Simulation summary

alpha-GeTe (R3m); PET-OMAD-S (machine-learned potential) (remark: without LO-TO splitting); highest zone-center phonon frequency: 107 cm-1; vs expt.: highest zone-centre phonon 122 cm⁻¹ (rhombohedral, A1 mode, Raman)
chalcopyrite CuGaSe2; PET-OMAD-S (machine-learned potential); volume: 21.5 Å³/atom; vs expt.: volume 21.76 Å³/atom (293 K, diffraction)
orthorhombic tridymite (SiO2) (No. 20); DFT-r2SCAN; volume: 15.0 Å³/atom; vs expt.: volume 15.08 Å³/atom (diffraction)
ordered Ba0.5Ca0.5SnO3 (No. 123); DFT-PBE; bulk modulus: 140 GPa